{"compound": "GeSi2", "space_group": "C2/m", "system": "under uniaxial strain of +2.4% in the [100] direction", "method": "TPSS", "E(ε) − E(0) [meV per atom]": 6.039, "σ_uniaxial (tensile > 0) [GPa]": 3.771}
{"compound": "TiNbRu4IrAl3", "space_group": "Amm2", "system": "-1.5% biaxial strain parallel to (100)", "method": "vdW-DF-cx", "remark": "doubtful", "near-Fermi-level density of states (DOS, window half-width ≈ 0.2 eV) [states/eV per atom]": 0.397}
{"compound": "CrGeTe3", "system": "2D form, at the lattice parameters of CrSiTe3", "method": "RPBE", "conduction band minimum below the vacuum level [eV]": 4.47}
{"compound": "Ag", "space_group": "Fm-3m", "method": "DFT-PBEsol", "average electron speed at the Fermi level [10⁵ m/s]": 14.16, "modulus of rigidity (Hill average) [GPa]": 34.61, "Young's modulus (Voigt–Reuss–Hill average) [GPa]": 94.73, "C12 [GPa]": 108.0, "C44 [GPa]": 52.88, "transverse sound velocity vt of the polycrystalline aggregate [km s⁻¹]": 1.793, "experimental value": "shear modulus 30.3 GPa (293 K, isotropic aggregate), Young's modulus 75 GPa (fcc), C12 97.3 GPa (0 K, adiabatic), C44 46.12 GPa (fcc, single crystal, 300 K), transverse speed of sound 1.61 km/s (isotropic)"}
{"compound": "PbSi3C4", "space_group": "Pmm2", "method": "r2SCAN+D3(BJ)", "average electron effective mass [m0]": 0.30}
{"compound": "La2AlAs3", "space_group": "P-6m2", "system": "at the lattice parameters of Y2AlAs3", "method": "DFT-PBEsol", "near-Fermi-level density of states (DOS, window half-width ≈ 0.2 eV) [states/eV per atom]": 0.602}
{"compound": "Hg2Zn2SSe3", "space_group": "Pm", "method": "SevenNet-l3i5 (machine-learned potential)", "modulus of rigidity (Hill average) [GPa]": 16.27, "Young's modulus (Voigt–Reuss–Hill average) [GPa]": 44.06, "VRH Poisson's ratio": 0.354, "polycrystalline P-wave velocity [km s⁻¹]": 3.367, "transverse sound velocity vt of the polycrystalline aggregate [km s⁻¹]": 1.602, "θD from elastic constants [K]": 180.6}
{"compound": "LuNiCuAs", "space_group": "I41/amd", "method": "DFT-PBE", "enthalpy of formation [eV/atom]": -0.58}
{"compound": "PtPdSi2", "space_group": "P21/m", "system": "-3% biaxial strain parallel to (001)", "method": "DFT-PBE", "near-Fermi-level density of states (DOS, window half-width ≈ 0.2 eV) [states/eV per atom]": 0.259}
{"compound": "CoNiGe2", "space_group": "Pmm2", "system": "at the lattice parameters of CoNiSn2", "method": "DFT-PBE", "mean nearest-neighbour distance [Å]": 2.592, "average nearest-neighbor distance at the 6-coordinate Ge site [Å]": 2.642}
{"compound": "4H-Ge", "space_group": "P63/mmc", "system": "-1% biaxial strain parallel to (0001)", "method": "PET-OMAD-S (machine-learned potential)", "average volume per atom [A^3/atom]": 22.4, "experimental value": "unstrained Ge (Fd-3m): volume 22.64 Å³/atom (298 K, diffraction)"}
{"compound": "CdCu4O5", "space_group": "Cm", "method": "DFT-PBE", "computed bandgap energy [eV]": 0.00}
{"compound": "BiSbTe4", "space_group": "P-6m2", "method": "DFT-PBE", "near-Fermi-level density of states (DOS, window half-width ≈ 0.2 eV) [states/eV per atom]": 0.688}
{"compound": "Sn4SSe2Te", "space_group": "Pm", "system": "at the lattice parameters of Ge4SSe2Te", "method": "r2SCAN+rVV10", "mean nearest-neighbour distance [Å]": 2.689, "average first-shell bond length around the Sn site [Å]": 2.707}
{"compound": "TiCo", "space_group": "P4/nmm", "method": "DFT-PBEsol", "density ρ [g/cc]": 6.785, "mean nearest-neighbour distance [Å]": 2.389, "a-axis length [Å]": 3.107, "lattice constant c [Å]": 5.417, "average nearest-neighbor distance at the 9-coordinate Co site [Å]": 2.559}
{"compound": "Ba3Zr2SnO9", "space_group": "P4/mmm", "method": "MACE-MPA-0+D3(BJ) (machine-learned potential)", "modulus of rigidity (Hill average) [GPa]": 86.79, "Young's modulus (Voigt–Reuss–Hill average) [GPa]": 217.9, "VRH Poisson's ratio": 0.255, "polycrystalline P-wave velocity [km s⁻¹]": 6.448, "transverse sound velocity vt of the polycrystalline aggregate [km s⁻¹]": 3.695, "θD from elastic constants [K]": 496.4}
{"compound": "In2AlSb2As", "space_group": "P3m1", "system": "-1.2% biaxial strain in the (0001) plane", "method": "DFT-PBEsol", "a-axis length [Å]": 4.365, "lattice constant c [Å]": 10.86, "density ρ [g/cc]": 5.329, "mean nearest-neighbour distance [Å]": 2.621, "distance from antimony to the closest atom in its first coordination shell [Å]": 2.666, "largest Sb–ligand distance in the first coordination shell [Å]": 2.804}
{"compound": "CdPbO2", "space_group": "P4/nmm", "method": "r2SCAN+rVV10", "enthalpy of formation [eV/atom]": -1.15}
{"compound": "AlIn7P8", "space_group": "P-6m2", "method": "PBE+D3(BJ)", "remark": "doubtful", "near-Fermi-level density of states (DOS, window half-width ≈ 0.4 eV) [states/eV per atom]": 0.093}
{"compound": "Ge2SbGaTe5", "space_group": "P3m1", "system": "+3% biaxial strain in the (0001) plane", "method": "rev-vdW-DF2", "E(ε) − E(0) [meV per atom]": 9.154, "average in-plane normal stress (+ tensile, − compressive) [GPa]": 1.751}
{"compound": "GaAl", "space_group": "C2/m", "system": "biaxially strained by +3% in the (001) plane, cell otherwise fixed", "method": "DFT (LDA)", "remark": "doubtful: the k-mesh, or the interpolation on it, may be too coarse", "near-Fermi-level density of states (DOS, window half-width ≈ 0.2 eV) [states/eV per atom]": 0.388}
{"compound": "Ag4Cu3Al", "space_group": "Pmm2", "system": "+3% biaxial strain parallel to (100)", "method": "DFT-PBEsol", "average volume per atom [A^3/atom]": 15.0}
{"compound": "CaF2-type CoSi2", "system": "under uniaxial strain of -1.5% in the [110] direction", "method": "DFT (LDA)", "average volume per atom [A^3/atom]": 12.2, "experimental value": "unstrained CoSi2 (Fm-3m): volume 12.87 Å³/atom (diffraction)"}
{"compound": "AuGaSTe", "space_group": "Aem2", "method": "DFT-PBEsol", "average volume per atom [A^3/atom]": 25.3}